Computed values

We ran rVV10 on Cd₂TeSe (P4mm) and found that its volume per atom is 28.4 A^3/atom.
When Ge (germanium) is calculated with DFT (PBE), the volume per atom is 23.9 A^3/atom. As measured, it has a volume of 22.63 Å³/atom (diffraction).
We ran LAK on anti-CdI2-type dititanium oxide (at 6 GPa) and found that its volume per atom is 12.2 A^3/atom.
We ran DFT (PBE) on CuBaGaF6 (P312) and found that its volume per atom is 16.6 A^3/atom.
We ran DFT (PBEsol) on LaAl₂BiO₆ (R32) and found that its volume per atom is 10.8 A^3/atom.
We ran DFT (PBE) on cubic niobium nitride and found that its volume per atom is 10.8 A^3/atom. Measurements on it find a volume of 10.57 Å³/atom (diffraction).
We ran PET-OMAD-S (machine-learned potential) on ZnTe (zinc telluride) and found that its volume per atom is 28.0 A^3/atom. When it is measured, the volume is 28.08 Å³/atom (diffraction).
When AlB₃N₃As (Pmm2) is calculated with revPBE+D3(BJ), the volume per atom is 16.7 A^3/atom.
We ran SevenNet-l3i5 (machine-learned potential) on InAlGe (P6₃/mmc) (at 6 GPa) and found that its volume per atom is 19.0 A^3/atom.
We ran DFT-LDA on BaSrTe2O6 (Pm) (+2% biaxial strain in the (001) plane) and found that its volume per atom is 17.0 A^3/atom.
We ran MACE-MPA-0 (machine-learned potential) on CdHgAsI (R3m) (+2.25% isotropic strain within the (112̄0) plane) and found that its volume per atom is 35.9 A^3/atom.
When LaAlSi (I41md) is calculated with SevenNet-0 (machine-learned potential), the volume per atom is 22.9 A^3/atom.
When Ge₃Si (C2/m) (+1.6% isotropic strain within the (100) plane) is calculated with rev-vdW-DF2, the volume per atom is 23.6 A^3/atom.
When AlB₇P₈ (P6̄m2) (at 2 GPa) is calculated with MACE-MPA-0+D3(BJ) (machine-learned potential) (remark: doubtful: it relaxed to a cell whose proportions differ from the given one's by over 8%), the volume per atom is 16.1 A^3/atom.
When BAl₃As₄ (Amm2) (-1.5% isotropic strain within the (100) plane) is calculated with DFT (PBEsol), the volume per atom is 20.1 A^3/atom.
When Ti₃MoSi₃Ge (Pmm2) is calculated with DFT (PBEsol), the volume per atom is 14.5 A^3/atom.
We ran DFT (PBE) on polar orthorhombic hafnium oxide (Pca2₁) (-3.6% isotropic strain within the (001) plane) and found that its volume per atom is 10.8 A^3/atom. As measured, unstrained HfO2 (P21/c) has a volume of 11.53 Å³/atom (diffraction).
We ran MACE-MPA-0 (machine-learned potential) on WIrO₄ (Pmmm) (remark: doubtful: it relaxed to a cell whose proportions differ from the given one's by over 8%) and found that its volume per atom is 11.7 A^3/atom.
We ran DFT (PBE) on Ga₂YB₃N₆ (P3m1) and found that its volume per atom is 9.6 A^3/atom.
We ran DFT-LDA on LiScAuSn (F4̄3m) and found that its volume per atom is 17.6 A^3/atom.
When TaWS₂Se₂ (P6̄m2) (-1.5% isotropic strain within the (0001) plane) is calculated with PBE+D3(BJ), the volume per atom is 18.8 A^3/atom.
When InN (indium nitride) is calculated with GFN1-xTB (tight binding), the volume per atom is 17.4 A^3/atom. Experimentally, it has a volume of 15.39 Å³/atom (diffraction).
We ran SevenNet-l3i5 (machine-learned potential) on Ba₃TaTi₂O₉ (P4/mmm) (ε_[100] = -1.5%, uniaxial) and found that its volume per atom is 13.5 A^3/atom.
When Ga₅As₃Sb₂ (Cm) (-2.25% isotropic strain within the (001) plane) is calculated with PET-OMAD-S (machine-learned potential), the volume per atom is 24.2 A^3/atom.
We ran PET-OMat-S (machine-learned potential) on HfZrSe₄ (I4̄m2) (+2.25% isotropic strain within the (001) plane) and found that its volume per atom is 27.8 A^3/atom.
When W₂MoSe₉ (Cmmm) is calculated with DFT (PBE), the volume per atom is 32.8 A^3/atom.
We ran PET-OMat-S (machine-learned potential) on Zr₃TiSiAl₃ (Pm) and found that its volume per atom is 18.2 A^3/atom.
We ran DFT (PBEsol) on Al4Br7 (R-3m) and found that its volume per atom is 30.1 A^3/atom.
When AlB₃N₄ (P4̄3m) is calculated with SevenNet-0 (machine-learned potential), the volume per atom is 7.1 A^3/atom.
When Pb₂SiGeN₄ (P3m1) (+1% isotropic strain within the (0001) plane) is calculated with PBE+D3(BJ), the volume per atom is 16.0 A^3/atom.
We ran PET-MAD-S 1.6+D3(BJ) (machine-learned potential) on Li₂TiWF₁₂ (R3̄m) (-1.5% isotropic strain within the (0001) plane) and found that its volume per atom is 15.0 A^3/atom.
When NaBiSn₂O₆ (P4mm) (at 1.5 GPa) is calculated with DFT (PBE), the volume per atom is 13.8 A^3/atom.